Compound	Space group	Functional	Remark	Calculated band gap [eV]	observed
tetragonal Ti$_3$MoMn$_2$	P4/mmm, tetragonal	r2SCAN	-	0.0	-
orthorhombic Nb$_{14}$WFe	Cmmm, orthorhombic	r2SCAN	-	0.0	-
orthorhombic La$_3$Cu$_2$In$_9$	Immm, orthorhombic	r2SCAN	-	0.0	-
monoclinic gadolinium aluminum borate	C2, monoclinic	r2SCAN	-	4.5	GdAl3(BO3)4 (R32): optical gap = 7.08 eV (UV transmission cut-off edge)
orthorhombic AcCuTh$_2$N$_4$	Cmcm, orthorhombic	HSE06	-	1.8	-
orthorhombic Sr$_6$Mn$_3$RuO$_{14}$	Amm2, orthorhombic	HSE06	-	0.0	-
monoclinic Na$_4$MgSi$_2$Se$_6$	C2, monoclinic	HSE06	-	3.8	band gap = 2.85 eV (UV-vis-NIR diffuse reflectance)
tetragonal Rh$_3$IrZn$_4$	P4/mmm, tetragonal	r2SCAN	-	0.0	-
orthorhombic BaPuO$_4$	Pbcm, orthorhombic	r²SCAN+U	-	1.2	-
rhombohedral K$_2$TlAl$_3$F$_{12}$	R$\bar{3}$m, rhombohedral	r2SCAN	-	6.0	-
rhombohedral RbTbIn$_2$I$_6$	R3, rhombohedral	HSE06	4f levels left out	3.1	-
triclinic Mn$_3$Cr$_2$Sn(PO$_4$)$_6$	P1, triclinic	r²SCAN+U	-	0.3	-
monoclinic AgCl$_4$F	C2/c, monoclinic	HSE06	-	2.8	-
scheelite-type neodymium arsenate	-	HSE06	4f levels left out	6.2	-
PbHgCdF6	P-31c	HSE06	-	3.9	-
orthorhombic RbAg$_2$TaS$_4$	Ama2, orthorhombic	HSE06	-	3.0	-